DFT results

Within PBEsol, an orthorhombic Sc2InN3(001) slab (Immm) (slab thickness = 4.8 Å) is found to have a work function of 3.72 eV. As measured, CrB2 (P6/mmm) has a work function of 3.36 eV (probably effective work function, thermionic emission). The (11-20) surface of AlB2-type CrB2 (P6/mmm) (5.9 Å film) was studied in r2SCAN, where its work function equals 5.51 eV. Measurements on the (111) surface of W (Im-3m) find a work function of 4.47 eV ((111) face). Within RPBE, a W(111) slab (slab thickness = 21.1 Å) is found to have a work function of 3.99 eV. The (10-11) surface of GeSb2Te4 (R-3m) (3.7 Å film) was studied in PBEsol, where its work function equals 4.89 eV.